Simulation summary

Crystal & Symmetry & Case & Functional & Result & experimental value \\
\hline
AlCa4CdPt4 & Pmmm & - & PBEsol & average volume per atom 21.4 Å3/atom & - \\
NbPt4Se8Te2 & P3m1 & at 1 gigapascals & r²SCAN+D3(BJ) & average volume per atom 21.8 Å3/atom & - \\
AlMo & C2/m & - & r²SCAN+SOC & average volume per atom 15.2 Å3/atom & - \\
RbSScSe & R3m & in the unit cell of KScSSe & SevenNet-l3i5 (machine-learned potential) & G_Hill 28.74 GPa; Hill-averaged Young's modulus 73.91 GPa; elastic stiffness coefficient c11 91.04 GPa; elastic stiffness coefficient c12 33.08 GPa; elastic stiffness coefficient c13 42.71 GPa; elastic stiffness coefficient c33 101.5 GPa & - \\
Cd2PbSeTe2 & Cm & - & PET-OMAD-S (machine-learned potential) & E_f -0.33 eV/atom & - \\
Cu4Hf2SSe5 & Pm & - & HSE06 & optical absorption threshold at 10 per micron 1.982 eV; reflectance R at λ = 589 nm 33.08 %; real part of the complex refractive index at 589 nm 3.631; extinction coefficient k at 589 nm 0.508; real part of the complex refractive index at 193 nm 2.186; extinction coefficient k at 193 nm 1.608 & - \\
Cu2ScZn & P4/mmm & P4/mmm-ordered, unlike-pair fraction 33% & r2SCAN & calculated density 6.677 g/cm³; mean nearest-neighbour distance 2.628 angstrom & - \\
N & Pa-3 & - & HSE06+D3(BJ) & calculated band gap 9.39 eV & N2 (Pa-3): optical gap 8.5 eV (film, 6 K, VUV absorption) \\